First-principles data

crystal, space group, system, method, remark, result, measured
Cd3ZnO4, P-43m, -1% biaxial strain in the (110) plane, HSE06, -, "computed direct gap E_g,dir 1.209 eV; strain energy 1.358 meV/atom; mean in-plane stress σ_∥ (positive = tensile) -1.425 GPa", "unstrained Cd3ZnO4 (alloy, Fm-3m): optical gap = 2.8 eV"
h-BN-type magnesium monoxide, -, -, HLE16, -, computed bandgap 5.3 eV, MgO (Fm-3m): band gap = 7.83 eV
Pd2Cu3, C2/m, -, PBEsol, -, average volume per atom 13 Å³/atom, -
CsK2As, Fm-3m, -, HSEsol, -, computed bandgap 1.4 eV, -
LaIrAs2, R-3m, -, PBEsol, -, "near-Fermi-level density of states (DOS, window half-width ≈ 0.2 eV) 0.066 states/eV per atom; G_VRH 64.99 GPa; VRH Young's modulus 166.5 GPa; elastic constant C11 253.2 GPa; elastic constant C12 87.92 GPa; elastic constant C13 85.92 GPa", -
Zr4ZnAg3In4, Imm2, -, r2SCAN, -, average volume per atom 20 Å³/atom, -
CdInGaSe2Te2, C2, -, HSE06, -, formation energy -0.6 eV per atom, -
NaAlS2, C2/c, -, PBEsol, -, lowest ω_opt(Γ) (< 0 if imaginary) 94.85 cm-1; ε_∞ (isotropic average) 4.286; direction-averaged n(0) 2.070, -
Ta2V3Mn, R-3m, -, BEEF-vdW, -, average volume per atom 15 Å³/atom, -
Gd4O4SeS, C2/m, -, r2SCAN, -, magnetization M 2.8 μB per atom, -
CsCl-type cobalt monosilicide, -, +1% uniaxial strain along [001], MS0, -, average volume per atom 11 Å³/atom, -
Al2In2NP3, Cm, -, PBE0, -, computed bandgap 1.4 eV, -
Cu2Ga2Se3Te, C2, -, SevenNet-l3i5 (machine-learned potential), -, formation energy -0.4 eV per atom, -
L12 trinickel aluminide, -, "+1.6% biaxial strain in the (001) plane, other dimensions held", MS0, -, "near-Fermi-level density of states (DOS, window half-width ≈ 0.2 eV) 0.379 states/eV per atom; avg. Fermi velocity v_F 3.518 10⁵ m/s; degree of spin polarisation around E_F -46.78 %; highest spin magnetic moment among all atomic sites 0.406 μB; strain energy 7.938 meV/atom; mean in-plane stress σ_∥ (positive = tensile) 6.845 GPa", "unstrained Ni3Al (cubic Cu3Au type (L1_2), Pm-3m): ordered moment = 0.075 μB (for Ni, magnetisation)"
CaMgTl2Br6, R-3, -, DSH, -, computed bandgap 5.7 eV, -
HfTiLi2, P4mm, -, PBEsol+SOC, doubtful: it includes the strain energy of another functional's geometry, formation energy 0.1 eV per atom, -